crystal	symmetry	system	method	remark	result	experiment
thortveitite (scandium disilicate)	-	-0.5% [001] uniaxial strain	DFT (r2SCAN)	-	static relative permittivity 9.8	-
GeNb3C3Sn	Pmm2	biaxially strained by +1.5% in the (001) plane, cell otherwise fixed	HSE12s	-	density of states within about 0.2 eV of the Fermi energy 0.381 states/eV per atom	-
NaBO2 (sodium metaborate)	C2/c	-	r2SCAN+D3(BJ)	without LO-TO splitting	highest-frequency Γ mode without LO–TO splitting 1265 1/cm	-
Sr2YAlAg2Se6	Cm	-	SevenNet-l3i5 (machine-learned potential)	-	bulk modulus B0 51 GPa	-
EuFeGe3	I4mm	-	SevenNet-l3i5 (machine-learned potential)	-	bulk modulus B0 87 GPa	-
layered lithium niobite	-	-2% (10-10) biaxial strain	hybrid DFT (HSE06)	-	volume 9.1 Å³ per atom	unstrained LiNbO2 (P63/mmc): volume 9.66 Å³/atom (diffraction)
HfPt2Se5Te	Cm	-	r2SCAN+SOC	doubtful: it includes the strain energy of another functional's geometry	formation enthalpy -0.73 eV atom⁻¹	-
CaInVF6	P312	-2.25% uniaxial strain along [0001]	hybrid DFT (HSE06)	-	lowest optical-branch frequency at the BZ center (negative for an imaginary mode) 53.18 1/cm	-
YSi2 (yttrium disilicide)	I4/mmm	-	HSE03	-	volume 21.7 Å³ per atom	YSi2 (P6/mmm): volume 17.71 Å³/atom (diffraction)
GaAl2N2As	P2_1	-	DFT (PBEsol)	-	transverse acoustic velocity vT in polycrystalline form 4.014 km/s; elastic Debye temperature θD 555.3 K	-
WPt3	Pm-3m	-	HSE03	-	lowest optical-branch frequency at the BZ center (negative for an imaginary mode) 97.57 1/cm	-
Ca2SeH2	P-3m1	-	hybrid DFT (HSE06)	-	computed Eg (direct) 3.645 eV	-
PbB2S4	I422	-	DFT (PBEsol)	-	volume 18.7 Å³ per atom	-
LiAlSe2 (lithium aluminum selenide)	P-4m2	-	rVV10	-	lowest optical-branch frequency at the BZ center (negative for an imaginary mode) 119.8 1/cm	-
BaIrF6 (barium hexafluoroiridate(IV))	R-3m	-0.75% (11-20) biaxial strain	DFT (r2SCAN)	-	volume 14.6 Å³ per atom	unstrained BaIrF6 (R-3): volume 14.38 Å³/atom (293 K, diffraction)
YZn2SbO6	R3	-	r2SCAN+D3(BJ)	-	volume 11.8 Å³ per atom	-
Na3GaP2O8	C2/m	-	DFT (r2SCAN)	-	static relative permittivity 11.2	-
ordered CdAs1.5P0.5	C2	-	DFT (PBEsol)	-	transverse acoustic velocity vT in polycrystalline form 1.990 km/s; elastic Debye temperature θD 229.7 K	-
NiPd3Si8	Pm-3m	-	MS-B86bl	-	computed band-gap energy 0.00 eV	-
AlB2-type yttrium diboride	P6/mmm	-	hybrid DFT (HSE06)	doubtful: it includes the strain energy of another functional's geometry	formation enthalpy -0.63 eV atom⁻¹	-
MoCu5	Cmmm	in the MoNi5 lattice	DFT (r2SCAN)	-	⟨dNN⟩ 2.468 Å; average nearest-neighbor distance at the 12-coordinate Cu site 2.508 Å	-
Mo2CGe	R3m	-	r2SCAN+SOC	-	volume 13.2 Å³ per atom	-
TaMo2Mn	Immm	-	DFT (LDA)	-	density of states within about 0.2 eV of the Fermi energy 0.708 states/eV per atom; average Fermi velocity 5.180 10⁵ m/s	-
Ru3Rh	Pmm2	-	DFT (r2SCAN)	-	bulk resistivity at room temperature 9.4 μΩ cm	-
RuPt2Au	P4/mmm	-	HISS	-	density of states within about 0.2 eV of the Fermi energy 0.620 states/eV per atom; average Fermi velocity 5.428 10⁵ m/s	-
In5Ga2As3Bi4	R3m	-	PET-MAD-S 1.6 (machine-learned potential)	-	elastic stiffness c44 20.15 GPa; polycrystalline Poisson's ratio ν (Hill average) 0.289; longitudinal sound velocity vl (polycrystalline) 3.307 km/s; transverse acoustic velocity vT in polycrystalline form 1.802 km/s; elastic Debye temperature θD 188.1 K	-
NbCu	P6_3/mmc	-	DFT (r2SCAN)	-	computed band-gap energy 0.00 eV	-
FeNiAl2	P4/mmm	-	hybrid DFT (HSE06)	-	volume 11.5 Å³ per atom	-
KGeP	P3m1	-	DFT (PBEsol)	doubtful: two programs disagree under PBEsol	lowest optical-branch frequency at the BZ center (negative for an imaginary mode) 98.20 1/cm	-
In4AlPAs4	R3m	-1% uniaxial strain along [11-20]	DFT (PBEsol)	-	lowest optical-branch frequency at the BZ center (negative for an imaginary mode) 32.44 1/cm	-
L12 Mn3Ge	Pm-3m	-2% biaxial strain in the (001) plane	HSEsol	doubtful	energy relative to the unstrained structure 3.963 meV/atom; mean in-plane stress (negative in compression) -1.894 GPa	-
β-magnesium silver antimonide	P4/nmm	-	PBEsol+D3(BJ)	-	density of states within about 0.2 eV of the Fermi energy 0.150 states/eV per atom	-